Computed values

Calculations on the copper titanium tin oxide Cu8Ti15SnO40 [P1, #1] with DFT-HSE06 yield a density of 4.84 g/cm³ and an energy above competing phases of 62 meV/atom.
With r2SCAN+rVV10, we obtain for a neutral Se monovacancy (VSe) in ordered ZnTe0.25Se0.75 [I-42m, #121] a change of the net moment by a vacancy of 0.00 μB.
Calculations on the cadmium indium sulfide CdIn2S4 [I-4, #82] with DFT-HSE06 yield a calculated least direct gap of 2.54 eV and a calculated band gap with spin-orbit coupling of 2.51 eV. Measurements on CdIn2S4 (phase not stated) find a smallest direct gap of 2.65 eV (77 K, photovoltaic effect). Measurements on CdIn2S4 (thiospinel, Fd-3m) find a band gap of 2.3 eV (powder, UV-vis/NIR diffuse reflectance).
With DFT-r2SCAN, we obtain for the gadolinium ruthenium oxide Gd5Ru2O12 [C2/m, #12] a net magnetic moment of 0.00 μB per atom.
Calculations on Zn16CO15 [Cm, #8] with B3LYP yield a density of 5.44 g/cm³ and an energy above competing phases of 141 meV/atom.
Calculations on a (130)-oriented surface of terbium mercury sulfide Tb4HgS2 [Cmcm, #63] with RPBE yield an adsorption energy of N by RPBE of -2.32 eV.
With r2SCAN+rVV10, we obtain for the lanthanum nickel boride LaNi3B [Imma, #74] a shear modulus of 52 GPa and a Young's modulus of 138 GPa.
Calculations on AgCu2AsTe4 [I-42m, #121] with r2SCAN+rVV10 yield a volume of 27.5 Å³ per atom.
With r2SCAN+rVV10, we obtain for Cs3OI [P63/mmc] a formation energy of -1.50 eV per atom.
With DFT-r2SCAN, we obtain for MoMn3Ni12 [P4/mmm] a density of 8.86 g/cm³, an energy above competing phases of 17 meV/atom, a cohesive energy of 4.60 eV/atom and a states at Fermi level of 0.53 per eV per atom.
Calculations on a Li interstitial defect (Li_i) in magnesium silicide MgSi23 [Pm-3n, #223] with DFT-r2SCAN yield a binding energy of one added Li atom of 0.14 eV, a voltage for one added Li atom of 0.14 V, a volume that one added Li atom takes up of -0.3 Å³ and a change of the cell's net moment with one Li atom added of 0.00 μB.
Calculations on the (112) surface of TiAl3-type Pd3In [I4/mmm] with RPBE yield an adsorption energy of H by RPBE of -0.35 eV, an adsorption energy of OH by RPBE of 0.75 eV and an adsorption energy of H less that of OH by RPBE of -1.10 eV.
With HSE06 with spin-orbit coupling, we obtain for the lanthanum bismuth telluride La2BiTe [I41/amd, #141] a narrowing of HSE06's band gap by spin-orbit coupling of 0.00 eV.
Calculations on interstitial Ar in La2NiGa [P21/m] with DFT-r2SCAN yield a binding energy of one added Ar atom of -2.96 eV, a volume that one added Ar atom takes up of 30.1 Å³ and a change of the cell's net moment with one Ar atom added of 0.00 μB.
Calculations on ordered Hf0.5Ti0.5O2 [P-1, #2] with DFT-r2SCAN yield an energy of a vacancy of O in a face of 5.94 eV.
Calculations on PtTe [R-3m] with r2SCAN+D4 yield a volume of 23.0 Å³ per atom. In the lab, PtTe (R-3m) shows a volume of 22.65 Å³/atom (diffraction).
Calculations on a Be interstitial defect (Be_i) in niobium germanide Nb3Ge2 [P4/mbm, #127] with DFT-r2SCAN yield a binding energy of one added Be atom of -1.29 eV, a volume that one added Be atom takes up of 7.8 Å³ and a change of the cell's net moment with one Be atom added of 0.00 μB.
With DFT-r2SCAN, we obtain for SiNCl [Pca21] a density of 2.38 g/cm³, an energy above competing phases of -18 meV/atom and a cohesive energy of 4.94 eV/atom.
With DFT-r2SCAN, we obtain for TiCoNi2 [Cmcm] a bulk modulus of 199 GPa.
Calculations on the barium mercury aluminum oxide Ba7HgAl16O32 [P1, #1] with r2SCAN0 yield a calculated band gap of 5.31 eV.
Calculations on zinc-blende CdTe [F-43m] with DFT-HSE06 yield a calculated band gap of 1.52 eV. As measured, CdTe (F-43m) has a band gap of 1.5 eV (bulk).
With r2SCAN+rVV10, we obtain for Sb3AsTe3 [R3m, #160] a mean surface energy of the equilibrium shape of 0.35 J/m², a share of the equilibrium shape on its main form of face of 37 %, a flatness of the equilibrium shape of 1.8, an elongation of the equilibrium shape of 1, a sphericity of the equilibrium shape of 0.875 and a formation energy of a 5 nm particle of 0.025 eV per atom.
With DFT-r2SCAN, we obtain for Rb3Ca2F7 [I4/mmm] a shear modulus of 23 GPa and a Young's modulus of 58 GPa.
With r2SCAN+rVV10, we obtain for the (211) surface of Ni3Bi2S2 [I213] (no spin) a surface energy of 0.93 J/m².
Calculations on ScGeO [P4/nmm, #129] with r2SCAN+rVV10 yield a density of 4.77 g/cm³, an energy above competing phases of 83 meV/atom, a cohesive energy of 6.00 eV/atom and a states at Fermi level of 0.18 per eV per atom.
Calculations on C15 ScAl2 [Fd-3m, #227] with r2SCAN+rVV10 yield a density of 3.06 g/cm³, an energy above competing phases of -51 meV/atom, a cohesive energy of 4.43 eV/atom and a states at Fermi level of 0.57 per eV per atom. Experimentally, ScAl2 (Fd-3m) has a density of 3.017 g/cm³ (X-ray density).
Calculations on CaCoSi4O10 [P4/ncc, #130] with r2SCAN+U (remark: the magnetic order is undecided) yield a largest atomic moment of 2.56 μB, a magnetisation of 0.17 T and a lead of parallel spins over the best other order of 0.0 meV per magnetic atom.
Calculations on NiTeO3 [Pnma, #62] with DFT-HSE06 yield a net magnetic moment of 0.00 μB per atom.
With DFT-r2SCAN, we obtain for NdHfSbO6 [P312] a static dielectric constant of 15.9.
With DFT-r2SCAN, we obtain for intermetallic TaNb2Au [Cmmm, #65] a shear modulus of 59 GPa and a Young's modulus of 159 GPa.
With the study of adsorption in HSE06 (starting from r2SCAN's structures), we obtain for a (100)-oriented surface of spinel ZnFe2O4 an adsorption energy of OH by HSE06 of 1.07 eV.
Calculations on a (10-12)-oriented surface of Zr3C2N [P-3m1, #164] with DFT-r2SCAN yield a surface energy of 1.64 J/m².